First-principles data

CsRuP (space group P4/nmm) by r2SCAN+rVV10 -> V/N 32.5 Å³/atom
TiFe4Co5 (space group P4/m) by r2SCAN -> maximum local moment m_max 3.12 μB, magnetic polarization J 1.99 T, magnitude of the spin polarisation P at the Fermi energy 13 %, magnetic energy difference ΔE = E_other − EFM (lowest-energy other order) 215 meV per magnetic atom
La2MnGeO6 (space group Fm-3m) by r2SCAN+U -> theoretical density 6.86 g/cc, energy relative to competing phases 74 meV/atom
KMnO₂ (space group I4̄2d) by r2SCAN+U -> maximum local moment m_max 3.12 μB, magnetic polarization J 0.00 T, magnetic energy difference ΔE = E_other − EFM (lowest-energy other order) -44 meV per magnetic atom
CuHg₂GaTe₄ (space group I4̄2m) by r2SCAN -> V/N 31.2 Å³/atom
RhAsS (space group P2₁3) by r2SCAN -> net magnetic moment μ 0.00 Bohr magnetons per atom
rhombohedral LaGaO3 (space group R-3c), gap: HSE06, wavelength: 589, thickness: 500 by r2SCAN -> computed Kane parameter Ep for the transition across the lowest direct bandgap 2.38 eV
RhH₂ (space group P6₃mc) by r2SCAN -> E_form 0.04 eV/atom
CuGaSnS4 (space group I-4) by r2SCAN -> net magnetic moment μ 0.00 Bohr magnetons per atom
Ba₂BiTaO₆ (space group I4/m) by HSE06 -> computed smallest direct gap 3.77 eV; vs lab value: Ba2BiTaO6 (R-3): band gap 3.2 eV (film, 40 nm, optical absorption)
CoPSe (space group Pca21) by HSE06 -> computed smallest direct gap 2.10 eV
LiTiCl₄ (space group I4̄m2) by r2SCAN+rVV10 -> maximum local moment m_max 0.80 μB, magnetic polarization J 0.00 T, magnetic energy difference ΔE = E_other − EFM (lowest-energy other order) -31 meV per magnetic atom
ZrAsBr (space group Pmmn) by r2SCAN+rVV10 -> net magnetic moment μ 0.00 Bohr magnetons per atom
Y₁₃Ni₂Al₃ (space group Immm) by r2SCAN -> maximum local moment m_max 0.84 μB, magnetic polarization J 0.00 T, magnitude of the spin polarisation P at the Fermi energy 0.0 %, magnetic energy difference ΔE = E_other − EFM (lowest-energy other order) -8 meV per magnetic atom
NiSiN₂ (space group I2₁2₁2₁) by r2SCAN linear response -> θCW (linear response) -568 K
Cs2YI2Cl4 (space group I4/mmm) by r2SCAN+rVV10 -> net magnetic moment μ 0.00 Bohr magnetons per atom